Volume: theory against experiment

C6H18O6P3RuS6 (C2/c): calculated: r2SCAN+rVV10 11.87 Å³/atom | experiment: 12.72 Å³/atom (298 K, diffraction)
K2NiZr2F12·6H2O (P21/c): calculated: r2SCAN+U 10.98 Å³/atom | experiment: 11.11 Å³/atom (296 K, diffraction)
AuCl3 (P21/c): calculated: HSE06 hybrid DFT 33.55 Å³/atom; r2SCAN meta-GGA 27.95 Å³/atom; DFT-LDA 23.62 Å³/atom | experiment: 26.81 Å³/atom (diffraction)
CuAlO2 (R-3m): calculated: DFT (PBE) 9.597 Å³/atom; r2SCAN meta-GGA 9.227 Å³/atom; DFT (PBEsol) 9.217 Å³/atom | experiment: 10.04 Å³/atom (diffraction)
C10H6N2O2 (P-1): calculated: r2SCAN+rVV10 10.34 Å³/atom; r2SCAN+D3(BJ) 10.51 Å³/atom; PET-OMAD-S+D3(BJ) (machine-learned potential) 10.52 Å³/atom | experiment: 11.17 Å³/atom (293 K, diffraction)
C14H18Cl2N6O6 (P-1): calculated: r2SCAN+rVV10 9.57 Å³/atom | experiment: 10.01 Å³/atom (100 K, diffraction)
C6H8N2O (P21/c): calculated: r2SCAN+rVV10 8.74 Å³/atom | experiment: 9.36 Å³/atom (297 K, diffraction)
C6H13O3P (P21/m): calculated: r2SCAN+rVV10 8.17 Å³/atom | experiment: 8.77 Å³/atom (203 K, diffraction)
NaYO2 (C2/c): calculated: HSE06 hybrid DFT 13.59 Å³/atom; DFT (PBE) 13.93 Å³/atom; r2SCAN meta-GGA 13.58 Å³/atom | experiment: 13.62 Å³/atom (diffraction)
PrCrO4 (I41/amd): calculated: DFT (PBEsol) 13.7 Å³/atom; r2SCAN meta-GGA 14.12 Å³/atom; HSE06 hybrid DFT 14.57 Å³/atom | experiment: 14.45 Å³/atom (diffraction)
C26H10F2N4S2 (P-1): calculated: r2SCAN+rVV10 10.86 Å³/atom; HSE06+D3 11.5 Å³/atom; rVV10 11.01 Å³/atom | experiment: 11.63 Å³/atom (298 K, diffraction)
B2F4 (P21/c): calculated: HSE06+D3 13.68 Å³/atom; PET-OMat-S+D3(BJ) (machine-learned potential) 14.29 Å³/atom; DFT-LDA 11.8 Å³/atom | experiment: 14.07 Å³/atom (diffraction)
La2Zn3Ge6 (Cmcm): calculated: r2SCAN meta-GGA 20.35 Å³/atom | experiment: 20.20 Å³/atom (293 K, diffraction)
C5H5NS (P21/c): calculated: r2SCAN+rVV10 10.22 Å³/atom | experiment: 11.14 Å³/atom (223 K, diffraction); 10.82 Å³/atom (173 K, diffraction)
K2TaF7 (P21/c): calculated: r2SCAN meta-GGA 15.57 Å³/atom | experiment: 15.84 Å³/atom (diffraction)
MoPt3Si4 (Pnma): calculated: DFT (PBEsol) 14.6 Å³/atom; r2SCAN meta-GGA 14.78 Å³/atom | experiment: 14.63 Å³/atom (293 K, diffraction); 14.63 Å³/atom (297 K, diffraction)